First-principles data

| crystal | space group | system | theory | remark | result | lab value |
|---|---|---|---|---|---|---|
| 2H-gallium(III) phosphide | - | - | AFQMC | - | cohesive energy 3.758 eV/atom | GaP (F-43m): cohesive energy 163 kcal/mol, or 3.53 eV per atom (four-coordinate structure) |
| AgCu | P63/mmc | - | MS2 | - | formation energy 0.40 eV per atom | - |
| RbLi2As | R-3m | on the lattice of RbLi2Sb | r2SCAN | - | computed band gap 0.85 eV | - |
| ScHfRuCo | F-43m | - | PBEsol | - | formation energy -0.55 eV per atom | - |
| LaScNi2Sn2 | P-3m1 | at 1 GPa | HSE06 | - | density of states within about 0.2 eV of the Fermi level 0.312 states/eV per atom | - |
| ordered Mg0.25Zn0.75S0.25Se0.75 | Cm | - | PET-OMat-S (machine-learned potential) | - | formation energy -0.87 eV per atom | - |
| Hf4RhCu | P4/mmm | - | PBEsol | - | elastic constant C33 191.5 GPa; elastic constant C44 77.58 GPa; Drude plasma energy (mean over directions) 3.758 eV; Drude plasma energy (in the basal plane) 4.153 eV; Drude plasma energy (along c) 2.804 eV; resistivity times mean free path, ρλ (mean over directions) 15.56 10⁻¹⁶ Ω m² | - |
| MgAu6In | P-6m2 | - | r²SCAN+rVV10 | - | formation energy -0.27 eV per atom | - |
| Mg2Ga2O5 | R3m | - | HSE06 | - | computed smallest direct gap 4.235 eV | - |
| Cr6AlGaN2 | Fm-3m | - | PET-OMat-S (machine-learned potential) | without LO-TO splitting | highest zone-center phonon 648 cm⁻¹ | - |
| Ge3Se4O2 | P1 | -2.4% biaxial strain in the (010) plane | evGW0@PBEsol | - | computed smallest direct gap 2.697 eV | - |
| BaSrCu4 | P6/mmm | - | PBEsol | - | bulk modulus 49 GPa | - |
| LiTiPdIn | F-43m | - | SevenNet-l3i5 (machine-learned potential) | - | bulk modulus 102 GPa | - |
| Ta3AlB8 | P6/mmm | on the lattice of Mg3AlB8 | r2SCAN | - | mean distance to the nearest neighbour 1.983 Å; mean distance from the Ta site to its 12 nearest neighbours 2.472 Å | - |
| ZnTe (zinc telluride) | P63/mmc | - | HSE12 | - | volume 23.8 Å³ per atom | ZnTe (F-43m): volume 28.22 Å³/atom (diffraction) |
| BaBe2P2 | I4/mmm | - | PBEsol | - | lowest optical phonon at the zone centre (negative if imaginary) 109.8 cm⁻¹ | - |